* Ti5Ga (space group Cmmm, No. 65): HSE06 density of states within about 0.2 eV of the Fermi level 0.884 states/eV per atom, shear modulus (Hill average) 60.33 GPa, Young's modulus (Hill average) 155.8 GPa, Poisson's ratio (Hill average) 0.291, longitudinal speed of sound in a polycrystal 6.301 km/s, transverse speed of sound in a polycrystal 3.418 km/s
* C18H10Cl2 (space group P-1, No. 2), under an applied pressure of 2 GPa: rVV10 volume 9 Å³ per atom [observed: C18H10Cl2 (P-1) at ambient pressure: volume 10.80 Å³/atom (293 K, diffraction)]
* Nb3Ta2Mo2 (space group R-3m, No. 166): r²SCAN+SOC density of states within about 0.2 eV of the Fermi level 0.947 states/eV per atom
* CoRu5Sn6 (space group C2/m), +1.2% biaxial strain in the (001) plane: PBEsol lattice constant a 11.00 Å, lattice constant b 8.734 Å, lattice constant c 5.376 Å, density 9.257 g/cm³, mean distance to the nearest neighbour 2.667 Å, shortest distance from Ru to its first shell of neighbours 2.643 Å
* C10H6F2AuI4N2 (space group P-1, No. 2): rVV10 theoretical band gap 0.0 eV
* Ba2TiRuO6 (space group I4/mmm, No. 139): r2SCAN lattice constant a 5.655 Å, lattice constant c 7.988 Å, density 6.756 g/cm³, mean distance to the nearest neighbour 2.157 Å
* PdCo3GeSi3 (space group R3, No. 146): HSE06 density of states within about 0.2 eV of the Fermi level 0.300 states/eV per atom
* ilmenite-type ZnSiO3 (space group R-3), +2% biaxial strain in the (10-10) plane: HSE06 lattice constant c 14.11 Å, density 5.087 g/cm³, mean distance to the nearest neighbour 1.812 Å, shortest distance from Zn to its first shell of neighbours 1.957 Å, longest distance from Zn to its first shell of neighbours 2.013 Å, strain normal to the (10-10) plane -1.243 % [observed: unstrained ZnSiO3 (ilmenite, R-3): a = 4.746, c = 13.757 Å, density 5.253 g/cm³ (X-ray density, powder X-ray diffraction)]
* Ga3AlSe3S (space group P3m1, No. 156), biaxial ε∥ = -1.5%, (0001) plane: r²SCAN+D3(BJ) theoretical band gap 1.5 eV
* Co7Ag (space group P-6m2), -1.2% uniaxial strain along [11-20]: MACE-MPA-0 (machine-learned potential) volume 12 Å³ per atom
* NiAs-type niobium monosulfide (space group P6_3/mmc, No. 194), under an applied pressure of 7.5 GPa: LDA (VWN) density of states within about 0.2 eV of the Fermi level 0.656 states/eV per atom, mean Fermi velocity 5.225 10⁵ m/s
* hexagonal niobium diboride, biaxial ε∥ = +1.2%, (10-10) plane: HSE12s theoretical band gap 0.0 eV [observed: unstrained NbB2 (AlB2 type, P6/mmm): band gap 0 eV (a metal, no gap)]
* NiAg4Al5 (space group P3m1, No. 156), biaxial ε∥ = -2%, (0001) plane: PBEsol density of states within about 0.2 eV of the Fermi level 0.362 states/eV per atom, energy relative to the unstrained cell 6.449 meV/atom, mean in-plane stress, positive in tension -3.310 GPa
* NiMoF6 (space group R-3, No. 148), +1.2% uniaxial deformation along [0001]: PBEsol largest spin moment on one atom 1.515 μB, energy relative to the unstrained cell 0.333 meV/atom, uniaxial stress, positive in tension 0.718 GPa
* B8 magnesium telluride, -1% uniaxial deformation along [1-100]: HLE17 mean electron effective mass 0.31 electron masses
* Ca2Ir4InGe3 (space group P-4m2, No. 115), -3.6% uniaxial deformation along [001]: r²SCAN+D3(BJ) volume 18 Å³ per atom
* Cu2C2N2SeS (space group Pm, No. 6): PBEsol theoretical band gap 2.0 eV
* InTiTe2 (space group P4/mmm, No. 123): HSE06 theoretical band gap 0.0 eV
* AuSb3O6 (space group P2/m, No. 10), under an applied pressure of 15 GPa: PET-OMAD-S (machine-learned potential) volume 13 Å³ per atom
* C4H5N3O2 (space group P1, No. 1), -2% uniaxial deformation along [010]: SOGGA theoretical band gap 2.3 eV
* GeCu2O4 (space group C2/c): HSE06 lattice constant a 5.567 Å, lattice constant c 9.880 Å, density 5.722 g/cm³, mean distance to the nearest neighbour 1.816 Å, shortest distance from Cu to its first shell of neighbours 1.942 Å, longest distance from Cu to its first shell of neighbours 1.942 Å
* HT-TiPtGe, strained +4.5% in shear between [001] and [100]: TM (remark: doubtful: the average over energy may be far from the value at the Fermi level itself, and can even change the other way) density of states within about 0.4 eV of the Fermi level 0.455 states/eV per atom
* NbMoCr3C2 (space group Cm, No. 8), +2% strain along the [001] axis, no transverse cell relaxation: r2SCAN (remark: doubtful: the average over energy may be far from the value at the Fermi level itself, and can even change the other way) density of states within about 0.2 eV of the Fermi level 0.613 states/eV per atom
* MoP2 (space group Cmc21), at 12 GPa: HSE06 density of states within about 0.2 eV of the Fermi level 0.109 states/eV per atom